Benchmark for LiEuAsS3 (P21/c)

Volume. Calculations give 21.64 Å³/atom with r2SCAN. Experiment gives 21.55 Å³/atom (100 K, diffraction).

Band gap. Calculations give 0.00 eV with r2SCAN and 1.22 eV with HSE06. Experiment gives 2.0 eV.